formula	space group	case	functional	remark	top optical phonon [cm⁻¹]	experiment
KNaNb<sub>2</sub>O<sub>6</sub>	Pm	-2.25% (001) biaxial strain	PBEsol	without LO-TO splitting	869	-
In4Al2P3Sb3	P3m1	-	MACE-MPA-0 (machine-learned potential)	without LO-TO splitting	399	-
Pt<sub>2</sub>AuAg<sub>3</sub>	P4/mmm	at a pressure of 3 GPa	PBEsol	without LO-TO splitting	194	-
ordered Ge<sub>0.25</sub>Si<sub>0.75</sub>	I-42d	ε_[100] = +1.5%, uniaxial	Tersoff (force field)	without LO-TO splitting	522	Ge0.25Si0.75 (diamond-type random alloy, Fd-3m): highest zone-centre phonon = 502 cm⁻¹ (film, 300 K, Raman scattering)
PtIn<sub>2</sub>	Fm-3m	ε = +2.25% along [110], all other strain components zero	r2SCAN	without LO-TO splitting	134	-
β-GaS	-	ε = +3% along [11-20], all other strain components zero	HSE06+D3	without LO-TO splitting	359	unstrained GaS (β, P63/mmc): highest zone-centre phonon = 357.6 cm⁻¹ (298 K, A1g mode, Raman)
NiAg<sub>2</sub>In	I4/mmm	constrained to the AuAg<sub>2</sub>In lattice	PBEsol	without LO-TO splitting	138	-
K<sub>2</sub>SeI<sub>4</sub>	I4/mmm	strained +3.38% in shear between [001] and [110]	PBEsol	without LO-TO splitting	156	-
BaLaI5	C2/c	-	HSE06	without LO-TO splitting	137	-
As<sub>2</sub>SSe<sub>2</sub>	R-3m	-	MACE-MPA-0+D3(BJ) (machine-learned potential)	without LO-TO splitting	267	-
RbKZn2Sb2	P-3m1	-	PBEsol	without LO-TO splitting	207	-
Be<sub>2</sub>Zn<sub>3</sub>CdSe<sub>2</sub>Te<sub>4</sub>	C2	ε_[100] = -1%, uniaxial	PBEsol	without LO-TO splitting	469	-
Sn<sub>3</sub>Ge<sub>4</sub>C	P3m1	at a pressure of 3 GPa	r2SCAN	without LO-TO splitting	593	-
ordered GaP<sub>0.4</sub>As<sub>0.6</sub>	I-4m2	constrained to the In<sub>5</sub>P<sub>2</sub>As<sub>3</sub> lattice	PBEsol	without LO-TO splitting	275	-
Ga<sub>5</sub>AlAs<sub>4</sub>Sb<sub>2</sub>	Pmm2	-	MACE-MPA-0 (machine-learned potential)	without LO-TO splitting	319	-
LaRu2BGe2	P4/mmm	-	PET-OMAD-S (machine-learned potential)	without LO-TO splitting	557	-
PbGe<sub>8</sub>Si<sub>3</sub>	P3m1	-	MACE-MPA-0 (machine-learned potential)	without LO-TO splitting	349	-
V2Ru3	I4/mmm	-	PBEsol	without LO-TO splitting	307	-
Sr<sub>5</sub>CdO<sub>6</sub>	C2/m	-	r²SCAN+D3(BJ)-ATM	without LO-TO splitting	447	-
LiO	C2/m	ε_[010] = -3.6%, uniaxial	PBEsol	without LO-TO splitting	886	unstrained LiO (P63/mmc): highest zone-centre phonon = 790 cm⁻¹ (powder, Raman)
CaSn<sub>2</sub>Bi	P4/mmm	-	MACE-MPA-0 (machine-learned potential)	without LO-TO splitting	147	-
BaSrSi	Pnma	-	PET-OMAD-S (machine-learned potential)	without LO-TO splitting	214	-
V<sub>2</sub>Cr<sub>3</sub>	I4/mmm	-	HSE06	without LO-TO splitting	373	-
Ba<sub>2</sub>MgH<sub>6</sub>	Fm-3m	-	PBEsol	without LO-TO splitting	1206	-